Q: What does PBEsol give for Pa15SbN16 [Im-3m]?
A: The shear modulus μ is 80 GPa and the Young's modulus is 213 GPa.

Q: What does r2SCAN+rVV10 give for the (102) surface plane of ordered Mg0.25Cd0.75Te [I-42m]?
A: The ionization potential (IP) is 5.7 eV.

Task: estimate the r2SCAN result for HfTi2Al4 [I4/mmm].
Answer: B_0 120 GPa

Task: estimate the r2SCAN result for the (131) surface plane of Ca3Au3In [Cmcm].
Answer: γ_surf 0.8 J/m2

Task: estimate the r2SCAN+U result for Mg7MnMo16O32 [I-42m].
Answer: magnetic moment per atom 0.1 μB per atom

Q: What does r2SCAN+rVV10 give for KAuGa3 [I4mm]?
A: The elongation of the equilibrium morphology is 1, the Wulff shape flatness is 1.02, the percentage area of the main crystallographic form in the equilibrium habit is 37 %, the Wulff-shape surface energy Σγ_hkl A_hkl/ΣA_hkl is 0.72 J/m2, the energy of formation for a particle 5 nanometres in size is -0.118 eV per atom and the Wulff shape sphericity Ψ is 0.95.

Task: estimate the r2SCAN result for TaMo2O6 [P4_2/mnm].
Answer: computed bandgap energy 0.0 eV

Q: What does HSE06 give for zabuyelite (Li2CO3)?
A: The computed direct band gap is 7.33 eV.
Experimentally, it has an optical gap of 7.5 eV (roughly, between 7.1 and 7.6 eV by the onset's assumed shape, at 295 K, by reflection electron energy loss spectroscopy).